{"compound": "rock-salt InN", "space_group": "Fm-3m", "measured": "InN (P63mc): volume 15.39 Å³/atom (diffraction)", "method": "r²SCAN-L", "volume [Å³/atom]": 12.8}